Simulation summary

| Formula | Space group | Case | measured | Functional | Remark | Result |
|---|---|---|---|---|---|---|
| Ga4Al3P7 | I-4m2 | O substituting for P (site 3 of 4), 14.3% O | - | HSE06 | - | computed widest gap near the Fermi level 0.742 eV; computed gap between filled and empty levels 0.000 eV |
| Sc2InAl5N8 | Pm | - | - | HSE06 | - | computed widest gap near the Fermi level 4.111 eV; computed gap between filled and empty levels 4.111 eV |
| NaPSe<sub>3</sub> | No. 2 | neutral Na-site vacancy, 30-atom supercell | - | r2SCAN | - | computed widest gap near the Fermi level 1.289 eV; computed gap between filled and empty levels 0.000 eV |
| AgCd2InS4 | Cm | Br substituting for S (next to 1 Ag, 1 Cd and 2 In), 1 in 16 | - | HSE06 | - | computed widest gap near the Fermi level 0.921 eV; computed gap between filled and empty levels 0.000 eV |
| Hf<sub>2</sub>PtS<sub>6</sub> | No. 164 | P substituting for S (site 3 of 3), 1 out of 24 | - | optB86b-vdW | - | computed widest gap near the Fermi level 0.363 eV; computed gap between filled and empty levels 0.000 eV |
| barium dibromide | No. 157 | - | - | GW (G₀W₀@r2SCAN) | - | computed widest gap near the Fermi level 5.922 eV; computed gap between filled and empty levels 5.922 eV |
| potassium metatantalate | No. 15 | - | KTaO3 (cubic perovskite, Pm-3m): band gap 3.57 eV (electroreflectance) | HSE06 | - | computed widest gap near the Fermi level 4.964 eV; computed gap between filled and empty levels 4.964 eV |
| ordered GeS<sub>0.25</sub>Se<sub>0.25</sub>Te<sub>0.5</sub> | No. 160 | neutral Ge antisite on the Se site, 32-atom supercell | - | optB86b-vdW | - | computed widest gap near the Fermi level 0.245 eV; computed gap between filled and empty levels 0.000 eV |
| ordered Sn<sub>0.5</sub>GeSi<sub>1.5</sub>N<sub>4</sub> | No. 166 | - | - | N12-SX | - | computed widest gap near the Fermi level 3.371 eV; computed gap between filled and empty levels 3.371 eV |
| ferroelectric monobasic potassium phosphate | - | As substituting for P, 1 out of 4 | undoped KH2PO4 (I-42d): band gap 6.95 eV (298 K) | DD-RSH-CAM | - | computed widest gap near the Fermi level 10.18 eV; computed gap between filled and empty levels 10.18 eV |
| HgZnSTe | P2 | Sb substituting for Te (next to 1 Hg and 3 Zn), 8.33% Sb | - | HSE06+D3(BJ) | - | computed widest gap near the Fermi level 1.089 eV; computed gap between filled and empty levels 0.000 eV |
| HfZr2S4Se2 | P-3m1 | - | - | MN12-SX | - | computed widest gap near the Fermi level 1.473 eV; computed gap between filled and empty levels 1.473 eV |
| B-Ta2O5 | C2/c | Mn substituting for Ta, 1 in 8 | Ta2O5 (phase not stated): band gap 4.0 eV (n-type) | HLE17 | doubtful | computed widest gap near the Fermi level 0.836 eV |
| K<sub>2</sub>MgH<sub>4</sub>Cr<sub>2</sub>O<sub>10</sub> | No. 2 | - | - | r2SCAN+rVV10 | - | computed widest gap near the Fermi level 3.158 eV; computed gap between filled and empty levels 3.158 eV |
| stannic sulfide | No. 166 | - | SnS2 (2H polytype, hexagonal layered, P-3m1): band gap 2.25 eV (single crystal, 300 K, FTIR optical absorption) | DD-r2SCANH | - | computed widest gap near the Fermi level 2.552 eV; computed gap between filled and empty levels 2.552 eV |
| magnesium orthovanadate | No. 166 | Ti substituting for vanadium, 1 out of 4 | undoped Mg3V2O8 (Cmce): optical gap 3.85 eV (fundamental absorption boundary, optical absorption) | DD-PBE0 | - | computed widest gap near the Fermi level 3.767 eV; computed gap between filled and empty levels 1.178 eV; net spin moment of the cell 1 μB; largest spin moment on one atom 0.246 μB |
| ordered Ga<sub>0.25</sub>Al<sub>0.75</sub>P<sub>0.5</sub>As<sub>0.5</sub> | No. 38 | Sb substituting for As, 1 out of 8 | - | PBEsol | - | computed widest gap near the Fermi level 0.941 eV; computed gap between filled and empty levels 0.941 eV |
| AlBN<sub>2</sub> | No. 160 | - | - | GW (G₀W₀@r2SCAN) | - | computed widest gap near the Fermi level 4.566 eV; computed gap between filled and empty levels 4.566 eV |
| UPbO<sub>4</sub> | No. 57 | S substituting for O (2-fold site), x_S = 6.25% | - | HSE06 | - | computed widest gap near the Fermi level 2.982 eV; computed gap between filled and empty levels 2.982 eV |
| alpha-tellurium(IV) oxide | No. 92 | Na substituting for Te, x_Na = 12.5% | undoped TeO2 (P41212): optical gap 3.5 eV | HSE06 | doubtful: the cell isn't fully relaxed | computed widest gap near the Fermi level 0.744 eV; computed gap between filled and empty levels 0.000 eV |
| CaCo<sub>2</sub>P<sub>2</sub> | No. 154 | Rh substituting for Co (site 2 of 2), 1 out of 12 | - | r2SCAN | doubtful: the k-points may have missed a band edge, or a crossing of bands | computed widest gap near the Fermi level 0.201 eV; computed gap between filled and empty levels 0.201 eV |
| hafnium(IV) sulfide | No. 227 | - | HfS2 (P-3m1): band gap 1.9 eV | vdW-DF | - | computed widest gap near the Fermi level 0.691 eV; computed gap between filled and empty levels 0.691 eV |
| TiSi<sub>3</sub>O<sub>8</sub> | No. 143 | C substituting for Si (site 2 of 3), 1 out of 9 | - | LDA | - | computed widest gap near the Fermi level 4.049 eV; computed gap between filled and empty levels 4.049 eV |
| CsRhSe<sub>2</sub> | No. 160 | - | - | WC | - | computed widest gap near the Fermi level 0.791 eV; computed gap between filled and empty levels 0.791 eV |